Sr3Sc(BO3)3 (R-3): calculated and measured properties

Volume: calculated: DFT-r2SCAN 12.18 Å³/atom | experiment: 12.20 Å³/atom (diffraction)